rVV10 run on GaGe₂SbTe₅ (P3m1) finished: lattice constant a = 4.276 Å, lattice constant c = 17.02 Å
PBE+D3(BJ) run on 1T-TiSe₂, Ta substitutional on Ti, under -3.6% of biaxial strain in the (0001) plane, 1 in 9 finished: lattice constant a = 3.357 Å, lattice constant c = 6.042 Å, mean distance from the doped site to its 6 nearest neighbours = 2.557 Å, change in volume per atom = 0.717 %
GGA-PBEsol run on FeV₃Zr₂ (R3̄m), Ti substitutional on Zr, 1 in 8 finished: lattice constant a = 5.140 Å, lattice constant c = 11.90 Å, mean distance from the doped site to its 16 nearest neighbours = 2.964 Å, change in volume per atom = -1.306 %
GGA-PBEsol run on MgSiO₃, (100)-oriented film, about 12 Å thick (on the ordered crystal's own axes) finished: lattice constant a = 2.902 Å, lattice constant b = 5.607 Å, mean distance to the nearest neighbour = 1.710 Å, height between the outermost atoms = 11.94 Å
r²SCAN run on alpha-Mg₃Sb₂, Sn substitutional on Sb, 1 in 12 finished: lattice constant a = 4.580 Å, lattice constant c = 7.203 Å, mean distance from the doped site to its 7 nearest neighbours = 2.913 Å, change in volume per atom = -0.020 %
PBE+D3(BJ) run on ordered MoS₁.₅Se₀.₅ (P3m1), P substitutional on S (site 1 of 3), 1 in 12 finished: lattice constant a = 3.191 Å, lattice constant c = 11.98 Å, mean distance from the doped site to its 3 nearest neighbours = 2.418 Å, change in volume per atom = -1.193 %
GGA-PBEsol run on CoSi₂ (R3̄m), Fe substitutional on Co, under -2.25% of biaxial strain in the (111) plane, 1 in 8 finished: lattice constant a = 3.672 Å, lattice constant c = 9.419 Å, mean distance from the doped site to its 8 nearest neighbours = 2.282 Å, change in volume per atom = 0.276 %
GGA-PBE run on n = 2 Ruddlesden–Popper Ti₂Sr₃O₇ finished: lattice constant a = 3.938 Å, lattice constant c = 20.50 Å [measured: a = 3.902, c = 20.371 Å (powder, X-ray diffraction)]
GGA-PBE run on CuBaSbF (P4/nmm) finished: lattice constant a = 4.500 Å, lattice constant c = 9.199 Å, density = 6.090 g/cm³, mean distance to the nearest neighbour = 2.656 Å, shortest distance between two atoms = 2.624 Å
GGA-PBEsol run on AlIn₂As₂Sb (Imm2), Pb substitutional on In (next to 4 As), 1 in 10 finished: lattice constant a = 4.301 Å, lattice constant b = 4.348 Å, mean distance from the doped site to its 4 nearest neighbours = 2.763 Å, change in volume per atom = 1.605 %
GGA-PBEsol run on Ti₂HfN₃ (P3̄m1), Se substitutional on N (next to 3 Hf and 3 Ti), 8.33% Se finished: lattice constant a = 3.120 Å, lattice constant c = 7.563 Å, mean distance from the doped site to its 6 nearest neighbours = 2.436 Å, change in volume per atom = 6.040 %
GGA-PBE run on ZrSi, (010) film, about 8 Å thick finished: lattice constant a = 5.318 Å, lattice constant b = 7.009 Å, mean distance to the nearest neighbour = 2.557 Å, height between the outermost atoms = 5.816 Å
GGA-PBEsol run on In₂YN₃ (Immm) finished: lattice constant a = 3.341 Å, lattice constant b = 4.790 Å, lattice constant c = 9.819 Å, density = 7.620 g/cm³, mean distance to the nearest neighbour = 2.319 Å, shortest distance between two atoms = 2.300 Å
GGA-PBEsol run on AlSb (P3m1), Ti substitutional on Al, 1 in 18 finished: lattice constant a = 4.358 Å, lattice constant c = 7.164 Å, mean distance from the doped site to its 4 nearest neighbours = 2.696 Å, change in volume per atom = 0.434 %
r²SCAN run on NbTa₂C₃ (P3̄m1) finished: lattice constant a = 3.158 Å, lattice constant c = 7.749 Å
r²SCAN run on MoSi₄C₅ (P3m1), N substitutional on C (site 3 of 5), 1 in 20 finished: lattice constant a = 3.084 Å, lattice constant c = 13.10 Å, mean distance from the doped site to its 4 nearest neighbours = 1.982 Å, change in volume per atom = -0.485 %
GGA-PBEsol run on Mo6InAs (Pm-3), Hg substituting for In, 1 in 4 finished: lattice constant a = 4.983 Å, mean distance from the doped site to its 12 nearest neighbours = 2.800 Å, change in volume per atom = -0.041 %
r²SCAN run on ZrTiO4 (Pc) finished: lattice constant a = 4.976 Å, lattice constant b = 4.959 Å, lattice constant c = 5.371 Å
GGA-PBEsol run on Cs2ClBr (P4/mmm), O substituting for Cl, 1 in 8 finished: lattice constant a = 5.908 Å, lattice constant c = 4.171 Å, mean distance from the doped site to its 8 nearest neighbours = 3.463 Å, change in volume per atom = 0.676 %
r²SCAN run on NbTaN (P31m), As substitutional on N (site 1 of 2), 1 in 9 finished: lattice constant a = 5.398 Å, lattice constant c = 5.007 Å, mean distance from the doped site to its 6 nearest neighbours = 2.396 Å, change in volume per atom = 4.766 %
GGA-PBE run on Al₅Cu₃Rh₂ (Cm) finished: lattice constant a = 12.32 Å, lattice constant b = 4.076 Å, lattice constant c = 6.819 Å, density = 6.082 g/cm³, mean distance to the nearest neighbour = 2.496 Å, β of the conventional cell = 122.1 °
GGA-PBEsol run on ZnAg₂Li₄Ge (R3m), Al substitutional on Ge, 1 in 4 finished: lattice constant a = 4.374 Å, lattice constant c = 21.49 Å, mean distance from the doped site to its 8 nearest neighbours = 2.697 Å, change in volume per atom = 0.332 %
GGA-PBE run on face-centered cubic Co, Cu substitutional, 1 in 27 finished: lattice constant a = 3.521 Å, mean distance from the doped site to its 12 nearest neighbours = 2.517 Å, change in volume per atom = 0.302 %
GGA-PBEsol run on Bi₂K (I4₁/amd), under +3.6% of biaxial strain in the (001) plane finished: lattice constant a = 6.922 Å
GGA-PBEsol run on InGa5P3As3 (Pm) finished: lattice constant a = 5.612 Å, lattice constant b = 3.966 Å, lattice constant c = 11.94 Å
GGA-PBEsol run on In₃ScY₂N₆ (C2), C substitutional on N (site 3 of 3), 16.7% C finished: lattice constant a = 5.839 Å, lattice constant b = 9.912 Å, lattice constant c = 5.844 Å, mean distance from the doped site to its 6 nearest neighbours = 2.383 Å, change in volume per atom = 1.820 %
GGA-PBE run on monoclinic NbAlO₄ finished: lattice constant a = 12.25 Å, lattice constant b = 3.793 Å, lattice constant c = 6.537 Å [measured: a = 12.156, b = 3.735, c = 6.489 Å (X-ray powder diffraction, on the paper's own axes)]
PBE+D3(BJ) run on AlB3N2P2 (Cm) finished: lattice constant a = 12.43 Å, lattice constant b = 3.049 Å, lattice constant c = 5.231 Å
GGA-PBEsol run on GaBaLi₃Te₄ (P4̄3m) finished: lattice constant a = 6.639 Å
r²SCAN run on MoSiC₂ (P6₃mc), N substitutional on C (next to 1 Mo and 3 Si), 6.25% N finished: lattice constant a = 3.081 Å, lattice constant c = 11.22 Å, mean distance from the doped site to its 4 nearest neighbours = 1.939 Å, change in volume per atom = -0.886 %
GGA-PBE run on AuRb₃O₂ (R3̄c) finished: lattice constant a = 8.344 Å, lattice constant c = 15.71 Å
GGA-PBEsol run on ZrN (P6₃/mmc) finished: lattice constant a = 3.169 Å, lattice constant c = 5.649 Å, density = 7.113 g/cm³, mean distance to the nearest neighbour = 2.311 Å, shortest distance between two atoms = 2.311 Å [measured: ZrN (NaCl type, Fm-3m): density 7.349 g/cm³ (X-ray density)]